Simulation summary

formula, symmetry, method, mean atomic volume [A^3/atom], experimental value
β-SnWO4, -, r2SCAN, 17, SnWO4 (Pnna): volume 13.65 Å³/atom (diffraction)
skutterudite BaFe4Sb12, -, r2SCAN, 23, -
O4 Pt1 Rh1, Cmmm, r2SCAN, 11, -
F3 Sb1, Aea2, PBE0, 18, F3 Sb1 (Ama2): volume 16.76 Å³/atom (diffraction)
Cd2 Rb1, Imma, LDA, 30, -
Cs2 F4 H2 Sn1, I4/mmm, r2SCAN+rVV10, 20, -
Li1 Nb1 Te2, P6_3/mmc, r2SCAN, 23, -
As2 Ca2 Cd1, Cmc2_1, r2SCAN, 25, "volume 25.44 Å³/atom (296 K, diffraction)"
Ag6 Na1 Te4, I4/mmm, r2SCAN+rVV10, 25, -
K2BaNb3O9, P4/mmm, r2SCAN, 13, -
Ag3 As2 Cs1 K2, R-3m, r2SCAN+rVV10, 28, -
H1 Li1, P4_2/mnm, r2SCAN, 10, H1 Li1 (Fm-3m): volume 8.16 Å³/atom (diffraction)
ordered Na0.5Li0.5Bi, Fm-3m, r2SCAN+rVV10, 25, -
In3 Na1, Pm-3m, PBE, 26, -
Ca7 O24 Ti8 Zn1, R3, r2SCAN, 11, -
I-Cu2WSe4, -, r2SCAN+D4, 24, -